Calculated properties

Crystal & Space group & System & Method & Remark & Result & expt. \\
\hline
Ti2FePtCo2Al2 & P-4m2 & - & LDA & - & net magnetic moment μ 0.09 μB per atom & - \\
MnFeCoNi & I-4m2 & - & MACE-MPA-0 (machine-learned potential) & - & E_form 0.00 eV per atom & - \\
Sc2Ru4GaTl & P4/mmm & - & HSE06 & doubtful: it includes the strain energy of another functional's geometry & E_form -0.34 eV per atom & - \\
calcite-type FeBO3 & - & +2% uniaxial strain parallel to [0001] & LDA & - & largest on-site spin moment 4.015 μB & unstrained FeBO3 (R-3c): ordered moment = 4.7 μB (for Fe, 77 K) \\
LN-type ZnTiO3 & - & +2.4% uniaxial strain parallel to [0001] & rigid-ion Morse (force field) & - & atomic volume 10.2 Å^3/atom & - \\
In2S2Te & R3m & - & rev-vdW-DF2 & - & C33 38.29 GPa; C44 9.59 GPa; Poisson's ratio ν_H in the Hill approximation 0.343 & - \\
TaV2Mo2Si10 & I4/mmm & - & r2SCAN & - & E_form -0.41 eV per atom & - \\
ilmenite NiTiO3 & - & at p = 12 GPa & HLE17 & - & hole effective mass m_h* harmonically averaged over directions 1.572 m0; largest on-site spin moment 1.565 μB & NiTiO3 (R-3) at ambient pressure: ordered moment = 2.3 μB (for Ni, neutron diffraction) \\
MnFe & P6mm & - & rSCAN & doubtful: it includes the strain energy of another functional's geometry & E_form 0.19 eV per atom & - \\
Ge5Se7 & C2/m & +1% uniaxial strain along [100] & r2SCAN & - & maximum first-shell bond length around germanium 3.323 Å; strain averaged over the two transverse directions -0.279 % & - \\
Li2C2N2SeS & Pm & - & HLE16 & doubtful & electron band mass 2.70 m0 & - \\
rhombohedral S & R-3 & - & HSE06+D3 & - & computed bandgap energy 3.43 eV & S (orthorhombic, Fddd): band gap = 2.6 eV \\
In4SiS3 & Pmmm & - & r²SCAN+D4 & - & atomic volume 21.7 Å^3/atom & - \\
Pb2H2Cl4 & P2_1/c & - & rev-vdW-DF2 & - & hole effective mass m_h* harmonically averaged over directions 1.177 m0 & - \\
TiPt3Ag2 & Cmmm & - & r2SCAN & - & E_form -0.45 eV per atom & - \\
ordered In0.5Ga0.5As0.75Sb0.25 & Fmm2 & - & HSE03 & doubtful: the gap is so narrow that the bands may be inverted & hole effective mass m_h* harmonically averaged over directions 0.050 m0 & - \\
SO2 & Aea2 & - & r²SCAN+D3(BJ) & - & atomic volume 16.9 Å^3/atom & volume = 18.45 Å³/atom (143 K, diffraction) \\
MgBeZn4S6 & Cm & +2% uniaxial strain parallel to [100] & GLLB-SC & - & hole effective mass m_h* harmonically averaged over directions 0.662 m0 & - \\
MgVGaO4 & Imma & - & PBEsol & - & average DOS within approximately ±0.4 eV of the Fermi level 0.368 states/eV per atom; degree of spin polarisation around E_F 91.10 %; largest on-site spin moment 1.768 μB & - \\
SrPtP6 & C2/m & - & LDA & - & computed bandgap energy 0.16 eV & - \\
Sn & P4_32_12 & - & HSE06 & - & computed bandgap energy 0.46 eV & Sn (α): band gap = 0.0 eV (300 K, direct) \\
α-Mg2P2O7 & - & - & r²SCAN+D3(BJ)-ATM & doubtful: it includes the strain energy of another functional's geometry & E_form -2.80 eV per atom & - \\
Ti2Co3Al3 & P4mm & - & EAM (force field) & without LO-TO splitting & top zone-centre optical mode 320 cm-1 & - \\
ordered Sr1.5Ca1.5Sn5 & C2 & - & r²SCAN+SOC & doubtful: it includes the strain energy of another functional's geometry & E_form -0.58 eV per atom & - \\
BiTeCl & - & 2D sheet & r2SCAN & - & average in-plane Young's modulus of the sheet 30.61 N/m & - \\
Ge3SiC4 & P-6m2 & +2% uniaxial strain along [11-20], other dimensions held & r²SCAN+rVV10 & - & hole effective mass m_h* harmonically averaged over directions 0.642 m0; energy relative to the unstrained structure 8.849 meV atom⁻¹; stress along the uniaxial loading direction (positive for tension) 9.364 GPa & - \\
In4SnSb2Se & I-42m & - & r2SCAN & - & C44 26.10 GPa; Poisson's ratio ν_H in the Hill approximation 0.294; polycrystalline P-wave velocity 3.538 km/s; transverse elastic wave velocity in the polycrystal 1.912 km/s; elastic Debye temperature θ_D 195.6 K & - \\
ordered PbS0.5Se0.25Te0.25 & R3m & - & mBJ & - & computed E_g^dir 1.082 eV & - \\
Ta2Ru & C2/m & -1.2% uniaxial strain parallel to [100] & r2SCAN & - & maximum first-shell bond length around ruthenium 3.294 Å; strain averaged over the two transverse directions 0.375 % & - \\
K2MgZrSe3S & C2/m & C2/m order with 44% unlike pairs & r2SCAN & - & atomic volume 25.5 Å^3/atom & - \\
Hf2NbB4 & Immm & - & r2SCAN & - & reflectance (589 nm) 53.16 %; n at 589 nm 3.407; n at 193 nm 2.106; extinction coefficient k at 193 nm 2.055 & - \\
Fe3Co2Sn3 & R3m & at p = 3 GPa & optPBE-vdW & - & computed bandgap energy 0.00 eV & - \\